Simulation summary

Sr2Si5N8 in #31 | HSE06+D3 | heat of formation: -1.42 eV atom⁻¹
Ba4Cu3Ge20 in #223 | DFT (r2SCAN) | longitudinal sound velocity: 4.27 km/s | transverse elastic wave velocity: 2.35 km/s | Debye temperature θ_D: 275 K; vs measured: Debye temperature = 306 K (clathrate, calorimetric, heat capacity)
double perovskite La2MgTiO6, on the r2SCAN structure | DD-RSH-CAM with spin-orbit coupling | calculated minimum direct band gap: 6.21 eV
AlB2-type LuB2 in #191 | r²SCAN+D3 | volume: 11.0 Å3/atom; vs measured: volume = 11.26 Å³/atom (diffraction)
mullite-type Bi2Fe4O9 | vdW-DF3-opt2 | heat of formation: -1.38 eV atom⁻¹
rock-salt LiBr in Fm-3m | vdW-DF-cx | volume: 20.2 Å3/atom; vs measured: volume = 20.81 Å³/atom (diffraction)
K2EuSiSe5 in P21/c, on the r2SCAN+rVV10 structure | PBE0 | calculated E_g: 2.63 eV; vs measured: band gap = 2.0 eV (monoclinic)
Fe3Al2Si4 in #63 | DFT (PBEsol) | volume: 12.2 Å3/atom; vs measured: volume = 12.81 Å³/atom (293 K, diffraction)
ZnAs2 in P21/c | DFT (r2SCAN) | heat of formation: -0.22 eV atom⁻¹; vs measured: formation enthalpy = -73.61 kJ/mol (emf of a molten-salt cell)
Mn4Nb2O9 in #165, on the r2SCAN+U structure | hybrid DFT (HSE06) (remark: on the structure from r²SCAN+U, of the electrons alone, at long wavelengths) | RI: 2.15 | n_max − n_min: 0.0763
AlB2-type ZrB2 | revPBE | elastic tensor component C33: 419 GPa | elastic tensor component C44: 243 GPa | elastic tensor component C66: 247 GPa; vs measured: C33 = 436.1 GPa (single crystal, 300 K), C44 = 247.5 GPa (single crystal, 300 K), C66 = 255.4 GPa (single crystal, 300 K, rectangular parallelepiped resonance)
Cr5Ge3 in #140 | AM05 | net magnetization: 0.00 μB/atom